First-principles data

compound & space group & case & functional & result & experiment \\
\hline
orthorhombic Ge2Si2C & Imm2, #44 & - & DFT (r2SCAN) & lattice constant a 3.602 Å; lattice constant b 3.635 Å; lattice constant c 25.93 Å; density 4.177 g/cm³; mean distance to the nearest neighbour 2.170 Å; shortest distance from Ge to its first shell of neighbours 2.097 Å & - \\
orthorhombic RuCo2IrRh2Al6 & Pmm2, #25 & Pmm2-ordered, unlike-pair fraction 50% & DFT (r2SCAN) & lattice constant a 2.948 Å; lattice constant b 5.862 Å; lattice constant c 8.779 Å; density 8.524 g/cm³; mean distance to the nearest neighbour 2.511 Å & - \\
β-YSF & - & - & hybrid DFT (HSE06) & lattice constant a 4.037 Å; lattice constant c 16.75 Å; density 3.933 g/cm³; mean distance to the nearest neighbour 2.534 Å & a = 4.05, c = 16.51 Å (powder X-ray diffraction), density = 3.93 g/cm³ (hexagonal β, 293 K, directly measured, not X-ray, direct density measurement) \\
orthorhombic ordered In0.5Ga0.5Te & I222, #23 & at a pressure of 2 GPa & DFT (r2SCAN) & lattice constant a 6.892 Å; lattice constant b 8.152 Å; lattice constant c 8.221 Å; density 6.323 g/cm³; mean distance to the nearest neighbour 2.855 Å; shortest distance from Ga to its first shell of neighbours 2.648 Å & - \\